According to r2SCAN+rVV10, SrMn2Sb2 [I4/mmm] has a theoretical band-gap energy of 0.34 eV.
According to HSE06, KSbP2Se6 [P21] has a theoretical band-gap energy of 2.58 eV.
Experiment gives In2O3 (D5_3, Ia-3) a density of 7.179 g/cm³. Experiment gives In2O3 (Ia-3) a cohesive energy of 4.46 eV per atom (heats of formation). At the r2SCAN level, In2O3 [Pnma] shows a crystal density of 7.78 g/cm³, a decomposition energy (negative if stable) of 223 meV atom⁻¹ and a crystal binding energy relative to isolated atoms of 4.29 eV atom⁻¹.
As measured, IrTiSb (F-43m) has an optical gap of 2.4 eV (diffuse reflectance). According to HSE06, half-Heusler IrTiSb has a theoretical band-gap energy of 1.69 eV.
At the PBE level, cubic PtTi3 [No. 223] shows a compression modulus of 158 GPa.
At the r2SCAN level, the (10-11) α-quartz BeF2 surface [No. 152] shows a surface energy per unit area of 0.82 J m-2.
At the HSE06 level, trigonal MgB2C2 [No. 164] shows an atomic volume of 7.3 Å3/atom.
According to r2SCAN, monoclinic Pt2PaGd [No. 11] has an atomic volume of 22.5 Å3/atom.